Calculated properties

tetragonal Pb4SbBiO (I4mm)
functional: AM05
density of electronic states g(E) within roughly 0.2 eV on either side of the Fermi level: 0.223 states/eV per atom

trigonal ZrVS3Te (P3m1)
functional: r2SCAN+rVV10
E_f: -1.17 eV atom⁻¹

monoclinic ordered Al0.5In0.5NbO4 (P2)
functional: SevenNet-l3i5+D3(BJ) (machine-learned potential)
transverse wave speed cT in a polycrystalline solid: 3.313 km s⁻¹
Debye temperature derived from elastic moduli: 493.9 K

trigonal Pt7Ni2 (P-31m), +2.4% (11-20) biaxial strain
functional: DFT-r2SCAN
average volume per atom: 14.9 Å³ per atom

monoclinic CuInW2O8 (C2/c)
functional: DFT-PBEsol
average volume per atom: 11.5 Å³ per atom
lab value: volume = 11.68 Å³/atom (diffraction)

orthorhombic Pb3SeTe2 (Immm)
functional: vdW-DF3-opt2
average volume per atom: 32.6 Å³ per atom

monoclinic HfV2S2Se3Te (Cm)
functional: PBEsol+DMFT
largest long-lived d-shell local moment in the paramagnetic state: 0.843 Bohr magnetons
maximum instantaneous local moment of a d shell: 1.956 Bohr magnetons
mass enhancement m*/m: 1.692

trigonal CaMn2Bi2 (P-3m1)
functional: PBEsol+DMFT
remark: not the ground state
largest long-lived d-shell local moment in the paramagnetic state: 4.026 Bohr magnetons
maximum instantaneous local moment of a d shell: 4.092 Bohr magnetons

Ca3Cd2Al (P4/mmm)
functional: DFT (LDA)
density of electronic states g(E) within roughly 0.4 eV on either side of the Fermi level: 0.556 states/eV per atom

cubic Ti2TaCd (Fm-3m)
functional: DFT-PBEsol
remark: doubtful: two programs disagree under PBEsol
total EPC strength λ: 0.576

monoclinic La4S2TeSeH4 (C2/m), +2.4% (001) biaxial strain
functional: DFT-PBEsol
min. optical phonon freq. at Γ (imag. as negative): 79.32 cm^-1
average high-frequency dielectric constant: 8.405
orientationally averaged refractive index in the long-wavelength limit: 2.899

Mg2Pb4TeSSe4 (C2/m)
functional: DFT (LDA)
E_f: -0.68 eV atom⁻¹

B2 nickel monoaluminide (Pm-3m), [110] axis strained uniaxially by +2%
functional: DFT-r2SCAN
remark: without LO-TO splitting
highest phonon wavenumber at q = 0 (without LO–TO splitting): 316 cm^-1

monoclinic MgCd2AsClI2 (Pm)
functional: r2SCAN+SOC
average volume per atom: 34.8 Å³ per atom

rhombohedral ordered In0.5Al0.5P0.5Sb0.5 (R3m), -2.4% (0001) biaxial strain
functional: DFT-PBEsol
density of electronic states g(E) within roughly 0.2 eV on either side of the Fermi level: 0.146 states/eV per atom
E(ε) − E(0): 10.59 meV per atom
direction-averaged in-plane stress σip (positive for tension): -2.484 GPa

Fr2KH3 (I4/mmm)
functional: TASK
calculated E_gap: 4.63 eV

monoclinic Zr2PbGeS6Se2 (Cm)
functional: rVV10
remark: without LO-TO splitting
highest phonon wavenumber at q = 0 (without LO–TO splitting): 493 cm^-1

TiSnPtS6 (P3m1), on the lattice of HfSnPtS6
functional: DFT (LDA)
calculated minimum vertical band gap: 0.456 eV

monoclinic Na2Tl3Br5 (C2/m)
functional: DFT-r2SCAN
static relative permittivity: 12.8

tetragonal Cs2TaOBrF4 (I4mm)
functional: WC
remark: without LO-TO splitting
highest phonon wavenumber at q = 0 (without LO–TO splitting): 905 cm^-1

fluorite-type chromium(IV) oxide (Fm-3m)
functional: PET-OMat-S (machine-learned potential)
remark: without LO-TO splitting
highest phonon wavenumber at q = 0 (without LO–TO splitting): 566 cm^-1
lab value: CrO2 (P42/mnm): highest zone-centre phonon = 682 cm⁻¹ (polarized Raman spectroscopy)

tetragonal LaCa4Mg (P4/mmm)
functional: SevenNet-0 (machine-learned potential)
average volume per atom: 38.1 Å³ per atom

tetragonal MgRh2PdB (P4/mmm)
functional: AM05
average volume per atom: 13.5 Å³ per atom

tetragonal HfGeP (P4/nmm)
functional: DFT-PBEsol
E_f: -0.80 eV atom⁻¹

trigonal CaMg2Te3 (P-3m1)
functional: DFT-PBEsol
calculated E_gap: 1.07 eV

tetragonal BeZnTe2 (P-4m2)
functional: DFT-r2SCAN
average volume per atom: 25.5 Å³ per atom

orthorhombic ordered Sc0.5In0.5N (Pmn21)
functional: DFT (LDA)
directional harmonic mean hole mass ⟨1/mh*⟩⁻¹: 1.099 mₑ

rhombohedral Cs5CuAs2 (R-3m)
functional: PET-OMat-S (machine-learned potential)
E_f: -0.29 eV atom⁻¹

cubic Cu3TaSe4 (copper tantalum selenide) (P-43m)
functional: DFT-PBEsol
calculated E_gap: 0.32 eV
lab value: band gap = 2.43 eV (powder, optical absorption)

rhombohedral ScNiF6 (R-3), at 3 GPa
functional: r2SCAN+rVV10
magnetic moment per atom: 0.38 Bohr magnetons per atom

tetragonal YZnNiGe2 (I-4m2)
functional: DFT-HSE06
E_f: -0.62 eV atom⁻¹

orthorhombic BiNbO4 (bismuth orthoniobate) (Cmc21), [010] axis strained uniaxially by +0.75%
functional: r2SCAN+D3(BJ)
average high-frequency dielectric constant: 5.881
orientationally averaged refractive index in the long-wavelength limit: 2.425